Computed values

Calculations on zinc-blende CdTe (space group F-43m) (at 4 GPa) with PET-OMAD-S (machine-learned potential) yield a cell volume per atom of 31.6 Å³ per atom. Experimentally, CdTe (F-43m) at ambient pressure has a volume of 34.01 Å³/atom (diffraction).
Calculations on GaAl4P2As3 (space group I-4m2) (under uniaxial strain of -0.75% in the [110] direction) with rev-vdW-DF2 yield a cell volume per atom of 22.1 Å³ per atom.